Simulation summary

formula & space group & system & functional & remark & result & lab value \\
\hline
WTa$_2$N$_3$ & Cm & - & DFT-r2SCAN & - & volume 11 Å³/atom & - \\
GaScZnSe$_3$Te & P1 & - & SevenNet-l3i5 (machine-learned potential) & - & formation energy -0.8 eV/atom & - \\
AlInCu$_2$S$_4$ & I$\bar{4}$2m & uniaxially strained by -4.5% along [001] & DFT-PBEsol & - & volume 19 Å³/atom & - \\
SnSi2CGe2 & I-4m2 & - & DFT-r2SCAN & - & formation energy 0.4 eV/atom & - \\
SnHf$_2$Se$_4$Te$_2$ & C2/m & - & HSE06+D3(BJ) & - & volume 26 Å³/atom & - \\
Zn$_3$CdS$_3$Te & Cm & uniaxially strained by +3% along [100] & DFT-HSE06 & - & lowest optical phonon at the zone centre (negative if imaginary) 38.33 cm⁻¹ & - \\
Mo$_2$TaTi & F$\bar{4}$3m & - & DFT-HSE06 & - & calculated band gap 0.0 eV & - \\
rutile GeO$_2$ & P4$_2$/mnm & - & DFT-HSE06 & - & calculated band gap 3.8 eV & band gap = 4.6 eV (rutile) \\
ZrSi & Pm$\bar{3}$m & - & DFT-r2SCAN & - & density of states within about 0.2 eV of the Fermi level 1.345 states/eV per atom; mean Fermi velocity 3.262 10⁵ m/s; energy relative to the Cmcm structure 673.9 meV/atom & - \\
Ga$_4$PAs$_2$Sb & I$\bar{4}$ & uniaxially strained by -3% along [110] & LC-ωPBE & - & calculated smallest direct gap 5.425 eV; energy relative to the unstrained cell 9.562 meV/atom; uniaxial stress, positive in tension -4.627 GPa & - \\
PbIrNb & F$\bar{4}$3m & - & optB88-vdW & without LO-TO splitting & highest zone-center phonon frequency 171 cm-1 & - \\
In$_4$AsPSb$_2$ & Cm & +2.4% shear, axes [010] and [100] & DFT-HSE06 & - & calculated band gap 0.3 eV & - \\
Sn$_3$C$_2$Si$_3$ & P3m1 & - & SCAN+rVV10 & - & formation energy 0.2 eV/atom & - \\
RhAgCdH$_6$ & F$\bar{4}$3m & - & DFT-r2SCAN & - & calculated band gap 2.3 eV & - \\
SnCoMn$_2$ & F$\bar{4}$3m & biaxial ε$_∥$ = -2%, (111) plane & optB88-vdW & doubtful: the run may have ended in a false, metastable or unconverged electronic or spin state & net magnetic moment 1.8 μB/atom & unstrained SnCoMn2 (F-43m): saturation moment per atom = 0.745 μB (polycrystal, 5 K, SQUID) \\
Zn$_2$LaMg$_2$ & I4/mmm & biaxial ε$_∥$ = -1%, (110) plane & vdW-DF2 & - & density of states within about 0.2 eV of the Fermi level 0.913 states/eV per atom; energy relative to the unstrained cell 1.689 meV/atom; mean in-plane stress, positive in tension -0.845 GPa & - \\
CuRh$_2$Nb & P4/mmm & - & SevenNet-0 (machine-learned potential) & without LO-TO splitting & highest zone-center phonon frequency 181 cm-1 & - \\
Sn$_4$STe$_3$ & R$\bar{3}$m & uniaxially strained by +2% along [11$\bar{2}$0] & DFT (LDA) & - & energy relative to the unstrained cell 2.129 meV/atom; uniaxial stress, positive in tension 1.205 GPa & - \\
ZnLiRbF$_6$ & P312 & - & WC & - & elastic constant C12 25.89 GPa & - \\
Zn$_2$Ag$_4$ScYSr$_2$ & C222 & - & DFT-PBEsol & - & calculated band gap 0.0 eV & - \\
Mg$_2$SCl$_2$ & P$\bar{3}$m1 & - & r2SCAN+D3(BJ) & - & calculated smallest direct gap 5.141 eV & - \\
Pd$_3$CdMgSi & R3m & - & AM05 & - & density of states within about 0.4 eV of the Fermi level 0.279 states/eV per atom & - \\
SbGaSSe2 & R3m & - & PET-OMat-S+D3(BJ) (machine-learned potential) & - & bulk modulus 34 GPa & - \\
Ga$_3$In$_5$P$_8$ & R3m & - & DFT-HSE06 & - & volume 24 Å³/atom & - \\